| formula | space group | system | functional | remark | computed direct gap E_g,dir [eV] | experiment |
|---|---|---|---|---|---|---|
| PbCaTi₂O₆ | I4̄2m | - | DFT (PBEsol) | - | 1.862 | - |
| HfZrTi2O8 | Cm | - | hybrid DFT (HSE06) | - | 5.126 | - |
| BiScSeTe2 | - | sheet, +4.8% uniaxial strain along a shortest lattice vector, other dimensions held | HSEsol | - | 1.479 | - |
| BiSbSe₃ | - | two-dimensional (2D) nanosheet | HSE06@PBE | - | 1.312 | - |
| strontium aluminum tantalate (Sr₂AlTaO₆) | P4/mmm | biaxial ε_∥ = +2%, (001) plane | DFT-LDA | - | 1.506 | - |
| ordered MoS₀.₅SeTe₀.₅ | P3m1 | biaxial ε_∥ = +1%, (0001) plane | GW (G0W0 from LDA) | doubtful | 1.637 | - |
| tungsten dinitride (WN₂) | P6̄m2 | - | hybrid DFT (HSE06) | - | 2.068 | - |
| ordered In₁.₅Al₀.₅O₃ | R3 | +1.8% shear deformation between [11̄00] and [0001] | PBE0@PBE | - | 3.855 | - |
| InAl₂Sb₃ | P3m1 | uniaxial strain ε = +0.5% along [11̄00] | PBE0 | - | 1.718 | - |
| LaSi₂TaO₈ | I4̄m2 | - | DFT (PBEsol) | - | 3.157 | - |
| smithsonite (zinc carbonate) | - | - | PBE0@PBE | - | 7.373 | - |
| MoSTe | Pm | - | HSE06@PBE | - | 1.091 | - |
| GeSi3O8 | C2 | -1.5% uniaxial strain along [010], other dimensions held | DFT (PBEsol) | - | 4.776 | - |
| ordered Mo₀.₂₅W₀.₇₅S₁.₅Se₀.₅ | Cm | uniaxial strain ε = -0.8% along [001] | PBE+D3(BJ) | - | 1.345 | - |
| GeC2O6 | C222 | - | hybrid DFT (HSE06) | - | 6.518 | - |
| γ-germanium nitride | - | - | PW91 | - | 2.145 | - |
| ordered Mg₀.₂₅Cd₀.₅Zn₀.₂₅O | P3m1 | - | hybrid DFT (HSE06) | - | 1.528 | - |
| ordered Ge₁.₅Si₁.₅N₄ | R3 | biaxial ε_∥ = -2.4%, (0001) plane | HSE06@PBE | - | 4.744 | - |
| anatase HfO2 | I41/amd | - | hybrid DFT (HSE06) | - | 6.312 | HfO2 (phase not stated): smallest direct gap 5.9 eV |
| Mg2ZnO3 | Immm | +4.5% biaxial strain in the (001) plane, other dimensions held | PBE0@PBE | - | 5.006 | - |
| Ba₂LaNbO₆ | C2/m | biaxial ε_∥ = -0.75%, (010) plane | LAK | - | 3.878 | - |
| rhombohedral barium titanate | - | uniaxial [0001] strain of +2%, laterally clamped | DFT (r2SCAN) | - | 3.740 | unstrained BaTiO3 (tetragonal, P4mm): smallest direct gap 3.13 eV (single crystal, 298 K, from k^2 extrapolation, optical absorption edge) |
| ordered Sc₀.₆In₀.₂Al₀.₂N | Cm | biaxial ε_∥ = +3.6%, (100) plane | DFT (PBE) | - | 1.279 | - |
| ordered Ge₀.₅Si₀.₅O₂ | P6₃ | at 12 GPa | PBE0@PBE | - | 7.371 | - |
| TiRuO3 | R3c | at 5 GPa | DFT (PBEsol) | - | 0.314 | - |
| GaAl₂Sb₃ | P3m1 | uniaxial strain ε = -2.4% along [0001] | DFT (PBE) | - | 0.167 | - |
| Pb₂SnTiO₆ | P4/mmm | - | DFT (PBE) | - | 1.852 | - |
| CrMoO₆ | Amm2 | at 6 GPa | DFT (r2SCAN) | doubtful | 1.519 | - |
| Pb2ZrTiO6 | Pmm2 | -2.25% biaxial strain in the (001) plane | SCAN | - | 2.731 | - |
| alpha-lanthanum sulfide | - | biaxial ε_∥ = +1.5%, (001) plane | DFT (r2SCAN) | - | 1.216 | unstrained La2S3 (γ, Th3P4-defect structure, I-43d): optical gap 2.9 eV |
| Ba₂ZrSnO₆ | P4/mmm | in the unit cell of Ba₂TiSnO₆ | DFT (r2SCAN) | - | 4.689 | unstrained BaZr0.5Sn0.5O3 (alloy, Pm-3m): band gap 4.2 eV (UV-vis diffuse reflectance at room temperature) |
| rhombohedral KNbO3 | R3m | - | GW (G0W0 from PBEsol) | - | 5.115 | - |